[GFN1-xTB (tight binding)] GaAl2PAs2 [I-4m2, tetragonal], +2% (001) biaxial strain (remark: without LO-TO splitting): highest zone-center phonon = 377 cm⁻¹
[PET-OMat-S (machine-learned potential)] ordered Ge0.125Si0.875 [Pm, monoclinic], +3% shear, axes [010] and [100] (remark: without LO-TO splitting): highest zone-center phonon = 495 cm⁻¹
[PBE] zincblende GaSb [F-43m, cubic], lattice fixed to that of GaBi (remark: without LO-TO splitting): highest zone-center phonon = 183 cm⁻¹; vs observed: GaSb (F-43m): highest zone-centre phonon 226 cm⁻¹ (by Raman scattering, on a bulk sample)
[PET-MAD-S 1.6 (machine-learned potential)] TaNbC2 [P-6] (remark: without LO-TO splitting): highest zone-center phonon = 757 cm⁻¹
[PBE] potassium tantalum oxide KTaO3 [Cmcm, orthorhombic] (remark: without LO-TO splitting): highest zone-center phonon = 875 cm⁻¹; vs observed: KTaO3 (Pm-3m): highest zone-centre phonon 546 cm⁻¹ (single crystal, 300 K, hyper-Raman scattering)
[PBEsol] potassium lanthanum oxide KLaO2 [R-3m, rhombohedral] (remark: without LO-TO splitting): highest zone-center phonon = 413 cm⁻¹
[PBEsol] GeSiO4 [Cmmm], -1% biaxial strain in the (100) plane (remark: without LO-TO splitting): highest zone-center phonon = 894 cm⁻¹
[PBE] ordered AlP0.5Sb0.5 [R3m, rhombohedral] (remark: without LO-TO splitting): highest zone-center phonon = 405 cm⁻¹
[PET-OMAD-S (machine-learned potential)] ReO3-type WO3, -0.5% [110] uniaxial strain (remark: without LO-TO splitting): highest zone-center phonon = 590 cm⁻¹
[optB86b-vdW] tin oxide SnO [Pmn21, orthorhombic] (remark: without LO-TO splitting): highest zone-center phonon = 472 cm⁻¹
[PBEsol] zirconium niobium nitride Zr3NbN4 [Cmmm, orthorhombic], +2.25% shear, axes [001] and [010] (remark: without LO-TO splitting): highest zone-center phonon = 541 cm⁻¹
[PBE] WHfCAl [R3m], on the lattice of WTiCAl (remark: without LO-TO splitting): highest zone-center phonon = 722 cm⁻¹
[PBE] zincblende Si0.5Ge0.5, at p = 4 GPa (remark: without LO-TO splitting): highest zone-center phonon = 416 cm⁻¹; vs observed: Si0.5Ge0.5 (diamond-type random alloy, Fd-3m): highest zone-centre phonon 490 cm⁻¹ (film, 300 K, Raman scattering)
[PBE] A7 Sb, +1% [11-20] uniaxial strain (remark: without LO-TO splitting): highest zone-center phonon = 144 cm⁻¹; vs observed: unstrained Sb (A7 (Sb-I), R-3m): highest zone-centre phonon 149.8 cm⁻¹ (300 K, Raman spectroscopy)
[SevenNet-l3i5 (machine-learned potential)] intermetallic NbMo3 [Cmmm, orthorhombic] (remark: without LO-TO splitting): highest zone-center phonon = 222 cm⁻¹
[PBE] AlN, sheet (remark: without LO-TO splitting): highest zone-center phonon = 857 cm⁻¹
[PBE+D3(BJ)] 3R-WS2 [R3m], -4.5% biaxial strain in the (0001) plane, other dimensions held (remark: without LO-TO splitting): highest zone-center phonon = 451 cm⁻¹; vs observed: unstrained WS2 (P63/mmc): highest zone-centre phonon 438.3 cm⁻¹ (powder, 300 K, infrared reflectance)
[PET-OMat-S (machine-learned potential)] ordered Sc0.5Al0.5N [R3m, rhombohedral] (remark: without LO-TO splitting): highest zone-center phonon = 679 cm⁻¹
[PET-OMat-S (machine-learned potential)] ReMoO6 [P4/mmm] (remark: without LO-TO splitting): highest zone-center phonon = 728 cm⁻¹
[LDA] NaCl-type CdTe (remark: without LO-TO splitting): highest zone-center phonon = 95 cm⁻¹; vs observed: CdTe (F-43m): highest zone-centre phonon 141 cm⁻¹ (Raman scattering)
[PBEsol] hafnium platinum silicide HfPtSi [Pnma, orthorhombic], +0.5% (001) biaxial strain (remark: without LO-TO splitting): highest zone-center phonon = 392 cm⁻¹
[PET-MAD-S 1.6 (machine-learned potential)] NaNbS2 [P63/mmc], -2.4% biaxial strain in the (10-10) plane (remark: without LO-TO splitting): highest zone-center phonon = 419 cm⁻¹
[PET-OMat-S (machine-learned potential)] intermetallic CoPtFe [I4mm, tetragonal] (remark: without LO-TO splitting): highest zone-center phonon = 244 cm⁻¹
[PET-OMAD-S (machine-learned potential)] W3GeSi5 [Cm, monoclinic] (remark: without LO-TO splitting): highest zone-center phonon = 414 cm⁻¹
[PBE] Ba3LaBi2 [Immm] (remark: without LO-TO splitting): highest zone-center phonon = 98 cm⁻¹
[PBEsol] yttrium selenide YSe [Fm-3m, cubic], lattice fixed to that of YTe (remark: without LO-TO splitting): highest zone-center phonon = 134 cm⁻¹
[rigid-ion Morse (force field)] SiO2 [P6422], +4.5% biaxial strain in the (0001) plane, other dimensions held (remark: without LO-TO splitting): highest zone-center phonon = 952 cm⁻¹; vs observed: unstrained SiO2 (P42/mnm): highest zone-centre phonon 966.2 cm⁻¹ (Raman)
[PET-MAD-S 1.6+D3(BJ) (machine-learned potential)] ZrO2 [P42/nmc] (remark: without LO-TO splitting): highest zone-center phonon = 653 cm⁻¹; vs observed: highest zone-centre phonon 648 cm⁻¹ (tetragonal, powder, Raman spectroscopy)
[PBE] niobium selenide NbSe2, atomically thin sheet (remark: without LO-TO splitting): highest zone-center phonon = 285 cm⁻¹
[PBEsol] Pt2NCl [P-4m2], +1.6% biaxial strain in the (001) plane (remark: without LO-TO splitting): highest zone-center phonon = 732 cm⁻¹
[PBE] 8H-ZnS, +1.5% [0001] uniaxial strain (remark: without LO-TO splitting): highest zone-center phonon = 321 cm⁻¹; vs observed: unstrained ZnS (F-43m): highest zone-centre phonon 277.5 cm⁻¹ (16 K, Raman scattering)
[LDA] Al2NP [P3m1, trigonal], +6.75% shear, axes [0001] and [1-100] (remark: without LO-TO splitting): highest zone-center phonon = 655 cm⁻¹